{"formula": "rhombohedral ordered Sn0.5Ge2.5N4", "sg": "R-3m", "case": "-0.8% (11-20) biaxial strain", "xc": "PBE+D3(BJ)", "electron band mass [mₑ]": 0.19}
{"formula": "orthorhombic ordered In0.5Ga0.5Te", "sg": "I222", "case": "-1.5% (001) biaxial strain", "xc": "DFT-PBE", "unit cell dimension a [Å]": 6.901, "b-axis length [Å]": 8.272, "unit cell dimension c [Å]": 8.615, "density [g cm⁻³]": 5.939, "average nearest-neighbor distance [Å]": 2.893, "shortest bond length from Te to its first coordination sphere [Å]": 2.685}
{"formula": "rhombohedral ordered ScIn0.5Al0.5O3", "sg": "R3", "xc": "DFT-PBE", "electron band mass [mₑ]": 0.47}
{"formula": "monoclinic ScYO3", "sg": "Cm", "xc": "DFT (r2SCAN)", "average distance from the Y site to the atoms in its nearest-neighbour shell [Å]": 2.233}
{"formula": "cubic InAs", "sg": "F-43m", "case": "+0.75% uniaxial strain parallel to [111]", "xc": "DFT-PBEsol", "E_strain [meV atom⁻¹]": 0.387, "uniaxial stress σ (positive in tension) [GPa]": 0.627}
{"formula": "tetragonal TiNiSi2", "sg": "P4/mmm", "case": "-0.75% (110) biaxial strain", "xc": "DFT-PBE", "calculated electronic band gap [eV]": 0.0}
{"formula": "cubic InP", "sg": "F-43m", "case": "uniaxial strain ∥ [111]: +2%, transverse dimensions constant", "experiment": "unstrained InP (F-43m): hole mass = 0.6 m_e (300 K)", "xc": "PBE+D3(BJ)", "hole effective mass (harmonic mean over directions) [mₑ]": 0.090, "E_strain [meV atom⁻¹]": 3.818, "uniaxial stress σ (positive in tension) [GPa]": 2.341}
{"formula": "cubic V4GaS8", "experiment": "V4GaS8 (R3m): ordered moment = 0.3 μB (for V, the larger of two sites' moments, at 1.5 K, by neutron diffraction, on a powder)", "xc": "LDA (VWN)", "near-Fermi-level density of states (DOS, window half-width ≈ 0.4 eV) [states/eV per atom]": 0.731, "max. atomic spin moment m_s [Bohr magnetons]": 0.000}